First-principles data

Compound  Space group  System  lab value  Functional  Remark  Result
MgFeC2O6  R-3  -  -  PBEsol+SOC  -  largest on-site spin moment 3.586 μB; largest single-atom μ_orb (magnitude) 0.289 μB
Ag1 Al2 Cu1 S3 Te1  No. 8  -  -  rMS-RPBEl  -  calculated band-gap energy 1.33 eV
Br2 Cu1 Fe1 I2  No. 1  -  -  PBEsol  -  magnetization M 0.00 μ_B/atom
zirconium dioxide  No. 29  sheared by +1.5% between the [010] and [100] axes  unstrained ZrO2 (monoclinic, P21/c): smallest direct gap 5.3 eV (electron energy loss spectroscopy)  HSE06  -  calculated smallest valence-to-conduction band gap at the same k-point 5.700 eV; reciprocal of the direction-averaged inverse hole effective mass 1.878 m_e; energy relative to the unstrained structure 0.989 meV/atom; shear stress τ 1.866 GPa
Rb4RuO4  C2/m  -  -  HSEsol  -  calculated band-gap energy 1.87 eV
Ge1 N1 O2 Y1  No. 24  -  -  HSE06  doubtful  reciprocal of the direction-averaged inverse hole effective mass 1.406 m_e
Mo1 Ru2 Ti3  No. 123  -  -  r2SCAN  -  average DOS within approximately ±0.2 eV of the Fermi level 0.632 states/eV per atom; G_VRH 87.95 GPa; Young's modulus (Voigt–Reuss–Hill average) 231.8 GPa; elastic modulus C11 356.9 GPa; elastic modulus C12 153.3 GPa; elastic modulus C13 129.6 GPa
Ga1 Ge1 V2  No. 194  -  -  PET-OMAD-S (machine-learned potential)  without LO-TO splitting  highest optical phonon frequency at Γ 346 cm-1
tetragonal silver thiogallate  -  ε_biax = +1.2% in the (100) plane  unstrained AgGaS2 (chalcopyrite, I-42d): band gap 2.76 eV  HSE06  -  calculated band-gap energy 2.24 eV
Ir3 Zn4  No. 166  -  -  PBEsol  -  average DOS within approximately ±0.2 eV of the Fermi level 0.673 states/eV per atom; G_VRH 48.27 GPa; Young's modulus (Voigt–Reuss–Hill average) 133.2 GPa; elastic modulus C11 282.0 GPa; elastic modulus C12 163.7 GPa; elastic modulus C13 125.4 GPa
Cu2 Mg1 Pd3  No. 164  ε_biax = +4.5% in the (101̄0) plane  -  r2SCAN-L  doubtful: the k-mesh, or the interpolation on it, may be too coarse  average DOS within approximately ±0.2 eV of the Fermi level 0.237 states/eV per atom
nickel(II) oxalate  No. 14  -  -  PBEsol+DMFT  -  long-time d-shell moment in the paramagnet (maximum over sites) 1.877 μB; max. instantaneous d moment 1.911 μB
Au6 Mn5  No. 71  -  -  OFR2  -  average DOS within approximately ±0.4 eV of the Fermi level 0.483 states/eV per atom; spin polarisation in the vicinity of the Fermi level 1.46 %; largest on-site spin moment 3.913 μB
Cu6 S5 Se1  No. 160  -  -  HSE06  -  calculated band-gap energy 0.00 eV
Ir2Co3Rh  Pmm2  -  -  r2SCAN  -  lattice parameter a 2.656 Å; b 3.654 Å; length of lattice vector c 7.881 Å; density ρ 14.42 g/cm³; mean nearest-neighbour (NN) spacing 2.553 Å
Ge1 Pb4 S5  No. 79  -  -  HSE06  -  photon energy at which the absorption coefficient reaches 10 μm⁻¹ 1.913 eV; power reflection coefficient at 589 nm 41.81 %; refractive index at 589 nm 4.533; extinction coefficient at 589 nm 0.739; refractive index at 193 nm 1.020; extinction coefficient at 193 nm 1.926